Simulation summary

[revPBE] Cd5Se4Te (I-4m2), (100) surface, 8.9 Å film: calculated lowest direct band-gap energy E_dir = 1.341 eV [observed: CdSe0.8Te0.2 (alloy, P63mc): band gap = 1.56 eV (film, optical absorption)]
[optB88-vdW] TlSbO2 (P4mm), Zn substituting for Tl, under -2.25% of biaxial strain in the (001) plane (on the ordered crystal's own axes), 25% Zn (remark: doubtful: the moment doesn't fit the electron count, so bands are partly filled on this k-mesh): net spin magnetisation per cell = 0.616 μB, highest spin magnetic moment among all atomic sites = 0.183 μB
[PBE] anatase-type zirconia(1 0 0), film thickness 10.1 Å: conduction band minimum below the vacuum level = 2.77 eV [observed: ZrO2 (phase not stated): electron affinity = 2.4 eV]
[PBEsol] rock-salt SnSe (Fm-3m), (110) surface, 6.3 Å film: E_vac − EF = 4.15 eV [observed: SnSe (Pnma): work function = 3.9 eV]